First-principles data

r2SCAN+rVV10 run on La6CoSn2 in P-62m, No. 189 finished: volume = 30 A^3/atom
r2SCAN meta-GGA run on Ca2Pd2Zn in Immm, No. 71 finished: volume = 21 A^3/atom
HSE06 hybrid DFT run on KTlO in C2/m, No. 12, +1.6% uniaxial strain along [100] finished: volume = 24 A^3/atom; vs measured: unstrained KTlO (C2/m): volume = 23.41 Å³/atom (diffraction)
PET-MAD-S 1.6 (machine-learned potential) run on UCoGa5 in P4/mmm, No. 123, +1.5% biaxial strain in the (001) plane finished: volume = 17 A^3/atom; vs measured: unstrained UCoGa5 (P4/mmm): volume = 17.24 Å³/atom (diffraction)